{"compound": "rhombohedral ScAlIn2O6", "space_group": "#146", "method": "PBE", "V/N [Å³/atom]": 11.8}
{"compound": "ferroelectric sodium nitrite", "method": "PET-MAD-S 1.6 (machine-learned potential)", "V/N [Å³/atom]": 13.0, "observed": "volume = 13.92 Å³/atom (diffraction)"}
{"compound": "beta-GaAlO3", "method": "PBEsol", "V/N [Å³/atom]": 9.9}
{"compound": "rhombohedral KNaTa2O6", "space_group": "#146", "method": "PBE", "V/N [Å³/atom]": 14.6}
{"compound": "Na2Ag2Sb4Se7S", "space_group": "Cm", "method": "PET-OMat-S (machine-learned potential)", "V/N [Å³/atom]": 25.1}
{"compound": "rhombohedral Sb", "space_group": "R-3m", "method": "PBEsol", "V/N [Å³/atom]": 29.8, "observed": "volume = 30.14 Å³/atom (diffraction)"}
{"compound": "C40 niobium disilicide", "space_group": "#180", "method": "PBE", "V/N [Å³/atom]": 14.7, "observed": "volume = 14.60 Å³/atom (diffraction)"}
{"compound": "monoclinic NaLiSn4As4", "space_group": "#10", "method": "PET-MAD-S 1.6 (machine-learned potential)", "V/N [Å³/atom]": 24.7}
{"compound": "magnesia (MgO)", "method": "r2SCAN", "V/N [Å³/atom]": 9.2, "observed": "volume = 9.34 Å³/atom (296 K, diffraction)"}
{"compound": "Ba3HfTi2O9", "space_group": "P-3m1", "method": "WC", "V/N [Å³/atom]": 13.1}
{"compound": "trigonal GaAl2P3", "space_group": "#156", "method": "LDA", "V/N [Å³/atom]": 19.9}
{"compound": "tetragonal lanthanum vanadate", "space_group": "#141", "method": "LDA", "V/N [Å³/atom]": 14.6, "observed": "LaVO4 (P21/c): volume = 13.90 Å³/atom (293 K, diffraction)"}
{"compound": "cubic nickel germanate (Ni2GeO4)", "space_group": "#227", "method": "PET-OMat-S (machine-learned potential)", "V/N [Å³/atom]": 10.3}
{"compound": "AlB2-type TaB2", "space_group": "P6/mmm", "method": "PBEsol", "V/N [Å³/atom]": 9.1, "observed": "volume = 8.98 Å³/atom (diffraction)"}
{"compound": "orthorhombic InGaAlSb3", "space_group": "#44", "method": "PET-OMat-S (machine-learned potential)", "V/N [Å³/atom]": 32.2}
{"compound": "cubic ordered Al0.75Ga0.25As", "space_group": "#215", "method": "PET-OMat-S+D3(BJ) (machine-learned potential)", "V/N [Å³/atom]": 22.8}